formula; space group; functional; result; lab value
Ru4H3BC12O12; Cm; r²SCAN+rVV10; V/N 14.4 Å³ per atom; volume = 15.27 Å³/atom (diffraction)
Ga3 Hf1 Sc1; Cmcm; DFT (r2SCAN); "average Bader volume of Sc 12.0 Å^3; average Bader volume of Hf 16.7 Å^3; average Bader volume of Ga 20.1 Å^3"; -
Co1 Cu6 Pd12; R-3; DFT (r2SCAN); magnetic moment per atom 0.00 μ_B/atom; -
Ga1 Pd3 Sn1; P2_1/m; DFT (r2SCAN); "hyperbolic spectral bandwidth Δ(ħω) 0.00 eV; mean interband ε″ (800–2500 nm) 37"; -
Bi1 Ga1 O6 Ru1; P4_2nm; DFT (r2SCAN); heat of formation -1.33 eV per atom; -
Ag1 Ba2 Pd1; Fm-3m; DFT (r2SCAN); "ε2^inter(0.5 eV) 0.04; ε2^inter(0.75 eV) 0.06; ε2^inter(1 eV) 0.07; ε2^inter(1.25 eV) 0.22; ε2^inter(1.5 eV) 4.3; ε2^inter(2 eV) 17"; -
Cl7 I1 Nb3; P3m1; r²SCAN+rVV10 shifted to the HSE06 gap; "calculated absorption onset energy minus bandgap 0.22 eV; energy at which direct absorption first reaches 10 per micrometre 1.30 eV; absorption coefficient at 589 nm from direct transitions 12 per μm; limiting efficiency of a 0.5-micrometre-thick solar cell based on the direct absorption spectrum 21.5 %"; -
CsAgYBr6; C2; r²SCAN+rVV10; "average Bader charge of Cs 0.88 e; average Bader charge of Ag 0.68 e; average Bader charge of Y 2.09 e; average Bader charge of Br -0.61 e"; -